## alpha-SnO (No. 129)
rev-vdW-DF2 results
average volume per atom: 17.9 Å3/atom
lab value: volume 17.46 Å³/atom (diffraction)